Computed values

A (11-20)-oriented surface of HfZr2S6 (hafnium zirconium sulfide) in #164 (thickness t = 7.0 Å) was studied in PBEsol, where its computed band-gap energy equals 0.74 eV. A (11-20)-oriented surface of In3AsSb2 in #156 (thickness t = 6.8 Å) was studied in LDA, where its computed band-gap energy equals 0.25 eV. Within PBE, a (11-20)-oriented surface of PbSnSeTe in #160 (thickness t = 6.6 Å) is found to have a computed band-gap energy of 0.36 eV. Within GW (G0W0@PBE), zinc blende indium(III) phosphide in #216 is found to have a computed band-gap energy of 0.84 eV. Measurements on it find a band gap of 1.35 eV (cubic (-43m)). Within PBEsol, a (010)-oriented surface of tantalum(V) oxide (Ta2O5) in #59 (thickness t = 13.1 Å) is found to have a computed band-gap energy of 0.95 eV. Experiment gives bulk Ta2O5 (orthorhombic) a band gap of 4.1 eV. Within B3LYP, ordered Al0.5In0.5N in #10 is found to have a computed band-gap energy of 3.29 eV. When Al0.5In0.5N (alloy, wurtzite, P63mc) is measured, the optical gap is 2.56 eV (film, sputtered on sapphire, degenerate n-type 10^20-10^21 cm-3, Burstein-Moss shifted). Within HSE06, ordered SnS1.25Se0.75 in #6 is found to have a computed band-gap energy of 1.11 eV. In the lab, SnS1.25Se0.75 (alloy, P-3m1) shows an optical gap of 1.71 eV (300 K, piezoreflectance). A 2D sheet of Sb2SSeTe in #160 (layer count 1) was studied in r²SCAN+rVV10, where its computed band-gap energy equals 1.20 eV. A sheet of Si3H was studied in PBEsol, where its computed band-gap energy equals 0.76 eV. A (010)-oriented surface of TiW5 intermetallic in #65 (thickness t = 6.7 Å) was studied in PBE, where its computed band-gap energy equals 0.00 eV. A (110) surface slab of calcium telluride (CaTe) (thickness t ≈ 9 Å) was studied in HSE06, where its computed band-gap energy equals 2.45 eV. A (11-20)-oriented surface of B3As2Sb in #156 (thickness t = 5.2 Å) was studied in PW91, where its computed band-gap energy equals 0.00 eV.